## ZnPb4S5 in I4
MACE-MPA-0 (machine-learned potential) results
volume: 25.6 Å³/atom

## HfMnCl6 in R-3
DFT (r2SCAN) results
formation energy: -1.91 eV/atom

## AlHgRbF6 in P312
SevenNet-l3i5 (machine-learned potential) results
formation energy: -2.76 eV/atom

## Cs2NaAlF6 in Fm-3m
PET-MAD-S 1.6 (machine-learned potential) results
formation energy: -3.45 eV/atom

## MgCdI2 in P63/mmc
WC results
hole mass (harmonic mean over directions): 0.711 m_e

## AgSrO2 in P4/mmm
DFT (PBEsol) results
density of states within about 0.2 eV of the Fermi level: 0.157 states/eV per atom
mean Fermi velocity: 8.134 10⁵ m/s
shear modulus (Hill average): 53.01 GPa
Young's modulus (Hill average): 136.4 GPa
elastic constant C11: 283.3 GPa
elastic constant C12: 115.7 GPa

## Ga2In2Sc4SrBa in Amm2
DFT (r2SCAN) results
remark: without LO-TO splitting
highest zone-center phonon frequency: 214 cm-1

## hexagonal cadmium telluride, (11-20)-plane biaxial strain: +3%
DFT (r2SCAN) results
calculated band gap: 0.90 eV
expt.: CdTe (P63mc): band gap 1.47 eV (film, UV-Vis absorption)

## Ge2SeS in Pmc2_1
r²SCAN+rVV10 results
highest zone-centre vibration of the computed cell: 311.8 cm⁻¹
energy of mixing from GeSe and GeS in the Pnma structure: 6.313 meV/atom

## ScZr2NbO8 in I-4
SevenNet-0+D3(BJ) (machine-learned potential) results
remark: without LO-TO splitting
highest zone-center phonon frequency: 762 cm-1

## In7P6Sb in R3m, +3% shear strain between [1-100] and [11-20]
hybrid DFT (HSE06) results
calculated band gap: 0.00 eV

## Sn2Si7C in R3m, (0001)-plane biaxial strain: -1.5%
MACE-MPA-0 (machine-learned potential) results
energy relative to the unstrained cell: 4.484 meV/atom
mean in-plane stress, positive in tension: -2.319 GPa